DFT results

r²SCAN+rVV10 predicts that NaYCd₂Te₂Se₂ (P-3m1) has a magnetic moment of 0.0 μB/atom.
r²SCAN predicts that the cesium tin oxide Cs₄SnO₄ (P2₁/c) has a crystallographic density Dx of 5.04 g/cm^3, a signed distance to the hull of all other phases (positive above) of -82 meV per atom and a cohesive energy of the solid of 3.55 eV per atom.
Boltzmann equation in r²SCAN gives magnesium antimonide (C2/m) (temperature: 300) a mean κ_lat at T = 300 K obtained by solving the phonon Boltzmann equation with r2SCAN force constants of 0.68 W m⁻¹ K⁻¹, a minimum over directions of the lattice thermal conductivity κl at 300 K from r2SCAN Boltzmann transport of 0.66 W m⁻¹ K⁻¹, a κph anisotropy ratio (max/min, 300 K, r2SCAN-BTE) of 1.05, a mean fractional phonon linewidth ⟨Γ/ω⟩ at T = 300 K from r²SCAN of 5.3 % and a wave-like tunneling fraction of the lattice thermal conductivity at 300 K calculated with r2SCAN of 42 %. When Mg3Sb2 (P-3m1) is measured, the thermal conductivity is 2.08 W/(m K) (295 K).
HSE predicts that NaCu2AsSe4 (I-42m) has a calculated electronic band gap of 1.2 eV.
anisotropic Eliashberg theory in PBEsol gives PdPb2Bi2 (P4/nmm) a superconducting critical temperature Tc (anisotropic Migdal–Eliashberg) of 3.7 K.
r²SCAN+rVV10 predicts that CsLi₃Mg₃Bi₂Se₂ (I-4m2) has a magnetic moment of 0.0 μB/atom.
r²SCAN+U gives the manganese titanium oxide Mn₂TiO₆ (C2/m) a shear modulus of 81 GPa and an elastic modulus (E) of 211 GPa.
r²SCAN+rVV10 predicts that C₁₀H₁₇(110) surface (P-1) has a surface formation energy of 0.1 J/m2.
r²SCAN+U gives the aluminum molybdenum oxide AlMoO₄ (Cmmm) a formation energy from the elements of -2.6 eV per atom.
r²SCAN+rVV10 with the gap of HSE06, with independent particles predicts that ordered Sb₂Te₀.₅Se₂.₅ (P2₁/m) has an extinction coefficient k of the film at 365 nm of 3.45 and a 365 nm refractive index (RI) of the film of 3.46.
r²SCAN gives the magnesium zinc phosphide Mg₂ZnP₂ (P3m1) a formation energy from the elements of -0.6 eV per atom.
r²SCAN predicts that Cr₂Al₄SiB₂ (Cmmm) has a volume of 12 Å^3/atom.
r²SCAN gives the tantalum chromium germanide TaCrGe (P-62m) a volume of 15 Å^3/atom.
r²SCAN gives rhombohedral yttrium oxyfluoride (temperature: 300) a largest principal value of the r2SCAN BTE lattice thermal conductivity tensor at 300 K of 8.44 W m⁻¹ K⁻¹, an average LTC at 300 K excluding isotope scattering, from r2SCAN Boltzmann transport calculations of 7.57 W m⁻¹ K⁻¹, a proportion of heat-carrying phonon scattering due to four-phonon interactions in an r2SCAN BTE calculation at 300 K of 6.0 %, a Λ at κ_cum/κL = 0.5 (r2SCAN phonon BTE, 300 K) of 20.2 nm, a lattice thermal conductivity along the a axis at 300 K from the Boltzmann transport equation with r2SCAN of 8.44 W m⁻¹ K⁻¹ and a κL along b at 300 K (r2SCAN, phonon BTE) of 8.44 W m⁻¹ K⁻¹.
r²SCAN+rVV10 gives HfGeS₃(0001) surface (R3c) (remark: may be polar) a surface formation energy of 0.4 J/m2.
r²SCAN+rVV10 gives ordered In₀.₂₅Ga₀.₇₅N(331) surface (P-43m) (remark: may be polar) a surface formation energy of 2.4 J/m2.